DFT results

cubic V6ReIr (Pm-3, No. 200) / r2SCAN meta-GGA / volume per atom: 14 Å³ per atom
triclinic K2Ni3O6(O2) (P-1, No. 2) / r2SCAN+U / volume per atom: 14 Å³ per atom
Li5Sn (Cmmm) / r2SCAN meta-GGA / volume per atom: 18 Å³ per atom
Na4HgSb2 (R-3m) / r2SCAN+rVV10 / volume per atom: 33 Å³ per atom
CaThF6 (Fm-3m) / PBE0 / volume per atom: 23 Å³ per atom
triclinic Cu3Mg2O6 (P1, No. 1) / r2SCAN meta-GGA / volume per atom: 11 Å³ per atom
cubic MnAc2GeO6 (Fm-3m, No. 225) / r2SCAN+U / volume per atom: 13 Å³ per atom
orthorhombic KB2H7 (Pca2_1, No. 29) / r2SCAN meta-GGA / volume per atom: 11 Å³ per atom
BaLaDyMgS5 (Cmc21) / DFT (PBE) / volume per atom: 25 Å³ per atom
Li3SbS3 (R3c) / r2SCAN+rVV10 / volume per atom: 20 Å³ per atom
cubic ThTe (Pm-3m, No. 221) / DFT (PBE) / volume per atom: 29 Å³ per atom [measured: volume = 28.27 Å³/atom (diffraction)]
Ba6La2NiC (P-3m1), no spin / r2SCAN meta-GGA / volume per atom: 44 Å³ per atom
orthorhombic KTaN2 (Pna2_1, No. 33) / DFT (PBE) / volume per atom: 19 Å³ per atom
LiTlSnO4 (Imma) / r2SCAN meta-GGA / volume per atom: 14 Å³ per atom
cubic AcAgO3 (Pm-3m, No. 221) / r2SCAN meta-GGA / volume per atom: 14 Å³ per atom
orthorhombic Ba4Ir4CdTl (Pmmm, No. 47) / r2SCAN meta-GGA / volume per atom: 27 Å³ per atom
LaCo2B3 (I4/mmm) / r2SCAN meta-GGA / volume per atom: 12 Å³ per atom
cubic Cs2SiBr6 (Fm-3m, No. 225) / r2SCAN+rVV10 / volume per atom: 33 Å³ per atom
hexagonal Y5Bi3F (P6_3/mcm, No. 193) / r2SCAN meta-GGA / volume per atom: 25 Å³ per atom
monoclinic MnOF2·2H2O (C2/m, No. 12) / r2SCAN+rVV10 / volume per atom: 8 Å³ per atom
orthorhombic Cs2WO4 (Pnma, No. 62) / HSE06 hybrid DFT / volume per atom: 24 Å³ per atom
hexagonal Na9Au (P6_3/m, No. 176), no spin / r2SCAN meta-GGA / volume per atom: 34 Å³ per atom
monoclinic Pb2AlF7 (Cc, No. 9) / DFT (PBE) / volume per atom: 16 Å³ per atom
orthorhombic BaVS3 (Cmc2_1, No. 36) / r2SCAN meta-GGA / volume per atom: 23 Å³ per atom [measured: volume = 21.73 Å³/atom (diffraction)]
tetragonal KLiN (I4/mmm, No. 139), no spin / r2SCAN+rVV10 / volume per atom: 14 Å³ per atom
monoclinic NiMn(SeO3)2 (P2_1/c, No. 14) / r2SCAN+U / volume per atom: 12 Å³ per atom
orthorhombic Y3GaO6 (Cmc2_1, No. 36) / HSE06 hybrid DFT / volume per atom: 13 Å³ per atom
Ti3RhCu (I4mm) / r2SCAN meta-GGA / volume per atom: 15 Å³ per atom
rhombohedral LaNi3 (R-3m, No. 166) / r2SCAN meta-GGA / volume per atom: 15 Å³ per atom [measured: volume = 15.56 Å³/atom (diffraction)]
hexagonal SrGa2 (P6/mmm, No. 191) / DFT (PBE) / volume per atom: 26 Å³ per atom
cubic BaPo (Fm-3m, No. 225) / r2SCAN meta-GGA / volume per atom: 47 Å³ per atom
H2B4O7 (P21) / r2SCAN meta-GGA / volume per atom: 7 Å³ per atom